{"compound": "TaCu", "space_group": "P4/nmm", "system": "(001) surface", "method": "r²SCAN+rVV10", "WF [eV]": 3.84}
{"compound": "CaMnO3", "space_group": "Pnma", "system": "(121) surface", "method": "r²SCAN+U+rVV10", "surface energy γ [J/m^2]": 1.61}
{"compound": "β-trilithium phosphate", "method": "HSE", "heat of formation [eV per atom]": -2.51, "lab value": "formation enthalpy -2096 kJ/mol (powder, 298.15 K, evaluated thermochemical data)"}
{"compound": "Gd2Co7", "space_group": "R-3m", "method": "r²SCAN", "net magnetic moment μ [μB per atom]": 0.48, "lab value": "Gd2Co7 (phase not stated): saturation moment per atom 0.267 μB (4.2 K, crystalline compound)"}